## P, atomically thin sheet
PBE results
lattice parameter a: 3.299 angstrom
lattice constant b: 4.623 angstrom
mean nearest-neighbour distance: 2.221 angstrom
thickness d from the bottommost to the topmost atom: 2.103 angstrom
shortest P–neighbor distance in the first coordination shell: 2.221 angstrom
longest P bond length in the first coordination shell: 2.258 angstrom

## Al₂LaO₆Y (R32, #155), -1% biaxial strain in the (0001) plane
PBE results
lattice parameter a: 5.309 angstrom
unit-cell edge length c: 13.06 angstrom
density: 5.902 g/cm3
mean nearest-neighbour distance: 1.991 angstrom
shortest O–neighbor distance in the first coordination shell: 1.896 angstrom
longest O bond length in the first coordination shell: 1.918 angstrom

## alpha′-Ag₃In (Pm3̄m, #221)
PBE results
lattice parameter a: 4.237 angstrom
density: 9.573 g/cm3
mean nearest-neighbour distance: 2.996 angstrom
measured: a = 4.144 Å (diffraction)

## BaO₆PbZr₂ (P4/mmm, #123), -1.5% uniaxial strain along [110]
LDA results
lattice parameter a: 4.122 angstrom
unit-cell edge length c: 8.290 angstrom
density: 7.347 g/cm3
mean nearest-neighbour distance: 2.226 angstrom
shortest Zr–neighbor distance in the first coordination shell: 2.051 angstrom
longest Zr bond length in the first coordination shell: 2.094 angstrom

## ZrPtSe4 (P2/m), at 1.5 GPa
PBE+D3(BJ) results
lattice parameter a: 5.778 angstrom
lattice constant b: 3.741 angstrom
unit-cell edge length c: 5.959 angstrom
density: 7.777 g/cm3
mean nearest-neighbour distance: 2.578 angstrom
shortest Se–neighbor distance in the first coordination shell: 2.545 angstrom

## Dy2IrNi (Fm-3m)
PBEsol results
lattice parameter a: 6.674 angstrom
density: 12.87 g/cm3
mean nearest-neighbour distance: 2.890 angstrom
shortest Ni–neighbor distance in the first coordination shell: 2.890 angstrom
longest Ni bond length in the first coordination shell: 2.890 angstrom

## Fe₃GaO₆ (R3, #146), +0.5% biaxial strain in the (0001) plane
PBE results
lattice parameter a: 5.072 angstrom
unit-cell edge length c: 13.76 angstrom
density: 5.415 g/cm3
mean nearest-neighbour distance: 1.942 angstrom
shortest Fe–neighbor distance in the first coordination shell: 1.930 angstrom
longest Fe bond length in the first coordination shell: 2.169 angstrom

## LiNaNb₂O₆ (R3, #146), +1.5% uniaxial strain along [0001]
PBE results
lattice parameter a: 5.376 angstrom
unit-cell edge length c: 14.21 angstrom
density: 4.366 g/cm3
mean nearest-neighbour distance: 1.957 angstrom
shortest O–neighbor distance in the first coordination shell: 1.882 angstrom
longest O bond length in the first coordination shell: 1.883 angstrom

## Co₃F₆Mn₄O₆ (I4̄3m, #217)
PBE+U results
lattice parameter a: 8.115 angstrom

## ordered InP₀.₅Sb₀.₅ (P4̄m2, #115)
PBEsol results
lattice parameter a: 4.379 angstrom
unit-cell edge length c: 6.215 angstrom
density: 5.328 g/cm3
mean nearest-neighbour distance: 2.642 angstrom
shortest P–neighbor distance in the first coordination shell: 2.597 angstrom
longest P bond length in the first coordination shell: 2.597 angstrom

## NbO₈V₃ (Cm, #8), no spin
PBEsol results
lattice parameter a: 12.14 angstrom
lattice constant b: 3.729 angstrom
unit-cell edge length c: 6.423 angstrom
density: 4.526 g/cm3
mean nearest-neighbour distance: 1.829 angstrom

## MoPt₄Si₆Ta (Pm, #6), +0.8% uniaxial strain along [001]
PBE results
lattice parameter a: 5.527 angstrom
lattice constant b: 3.542 angstrom
unit-cell edge length c: 9.366 angstrom
density: 11.10 g/cm3
mean nearest-neighbour distance: 2.464 angstrom
shortest Ta–neighbor distance in the first coordination shell: 2.585 angstrom